Within r²SCAN, Ag2Au3In (C2, monoclinic) is found to have an enthalpy of formation of -0.1 eV per atom.

The (110) surface of PdPtSc2 (Fm-3m, cubic) (13.8 Å film) was studied in MS-PBEl, where its density of states within about 0.2 eV of the Fermi energy equals 0.631 states/eV per atom.

Selenium-site tellurium (site 2 of 3) in hafnium triselenide (P21/m, monoclinic) (1 in 24) was studied in HSE06+D3(BJ) (remark: doubtful: it includes the strain energy of another functional's geometry), where its substitution energy equals 0.5 eV.

P substituting for Sn (site 1 of 4) in SiSn (P3m1) (1 in 16) was studied in r²SCAN, where its length of lattice vector a equals 4.234 Å, its lattice parameter c equals 13.73 Å, its mean distance between the dopant and its 4 nearest neighbours equals 2.403 Å and its volume change per atom equals -1.871 %.

Within GGA-PBEsol, the (100) surface of Sn2HgBi2 (P-1) (8.8 Å film) is found to have a surface energy of 0.4 J/m².

Within r²SCAN, Bi2CaO8Ru (P2/m, monoclinic) is found to have a density of states within about 0.4 eV of the Fermi energy of 0.436 states/eV per atom.

Within MACE-MPA-0 (machine-learned potential), a neutral oxygen vacancy in GdO4Pd2 (I41/a, tetragonal) (28-atom cell, from the pure elements) is found to have an energy of formation of 2.6 eV.

Within r²SCAN, Sn substituting for Ti in TiAu2 (I4/mmm) (20% Sn) is found to have a density of states within about 0.4 eV of the Fermi energy of 0.568 states/eV per atom, a spin polarisation in the vicinity of the Fermi level of 43.64 %, a net μ_spin per cell of 2.301 Bohr magnetons and a largest on-site spin moment of 0.518 Bohr magnetons.

A neutral Ti-on-In antisite in Ti3Au2In (P4/mmm) (24-atom cell, from the pure elements) was studied in r²SCAN, where its energy of formation equals 0.4 eV.

AgGa2Rh2 (P4/mbm, tetragonal) was studied in GGA-PBEsol, where its lowest optical phonon frequency at Γ (imaginary shown as negative) equals 33.51 cm^-1.

S3Zr2 (P-31c, trigonal) was studied in optPBE-vdW, where its density of states within about 0.4 eV of the Fermi energy equals 0.463 states/eV per atom.

Within r²SCAN, CuWO4 (P21/c) (remark: not the ground state) is found to have a largest on-site spin moment of 0.691 Bohr magnetons. As measured, CuWO4 (P-1) has an ordered moment of 0.67 μB (for Cu).

Within r2SCAN+SOC, Cu2MoPt3 (P4/mmm, tetragonal) is found to have a density of states within about 0.2 eV of the Fermi energy of 0.602 states/eV per atom.

AuCu4 (I4/m, tetragonal) was studied in PET-OMat-S (machine-learned potential), where its bulk modulus B0 equals 140 GPa.

Within HSE06, the (010) surface of Ba3IrO6 (C2/m) (9.0 Å film) (remark: not the ground state) is found to have a largest on-site spin moment of 1.469 Bohr magnetons.

Germanium-site arsenic in Ge6HfTi9 (P312, trigonal) (1 in 12) was studied in r²SCAN, where its length of lattice vector a equals 7.589 Å, its lattice parameter c equals 5.261 Å, its mean distance between the dopant and its 11 nearest neighbours equals 2.786 Å and its volume change per atom equals -0.137 %.

Within LDA, silicon-site silver in chalcopyrite magnesium silicon arsenide (1 in 16) (remark: doubtful: it includes the strain energy of another functional's geometry) is found to have a substitution energy of 2.9 eV.

BaCu2MgSi2 (P-3m1, trigonal) was studied in HSE06, where its enthalpy of formation equals -0.3 eV per atom.

An isolated sheet of BiGe2Sb3Te8 (Pm, monoclinic) (1 layer) was studied in LAK (remark: doubtful), where its IP equals 5.1 eV.

Within r²SCAN, the (110) surface of Ni2ScZr (Fm-3m, cubic) (8.9 Å film) is found to have a density of states within about 0.2 eV of the Fermi energy of 0.873 states/eV per atom.

Within AM05, the (0001) surface of iron (R-3m, rhombohedral) (7.7 Å film) (remark: doubtful: it includes the strain energy of another functional's geometry) is found to have a surface energy of 3.3 J/m². Experiment gives Fe (Im-3m) a mean surface energy of 1.95 J/m² (in ultra high vacuum or helium).

Within r²SCAN, PtSrZn (P4/nmm, tetragonal) is found to have a length of lattice vector a of 4.375 Å and a lattice parameter c of 7.160 Å.

The (311) surface of TaW (Fd-3m, cubic) (3.9 Å film) was studied in HISS, where its density of states within about 0.2 eV of the Fermi energy equals 0.862 states/eV per atom.

Within r²SCAN, a neutral vanadium-on-gold antisite in Au2V3 (I4/mmm, tetragonal) (25-atom cell) (remark: doubtful) is found to have a density of states within about 0.4 eV of the Fermi energy of 0.794 states/eV per atom, a spin polarisation in the vicinity of the Fermi level of 5.15 %, a net μ_spin per cell of 4.256 Bohr magnetons and a largest on-site spin moment of 2.236 Bohr magnetons.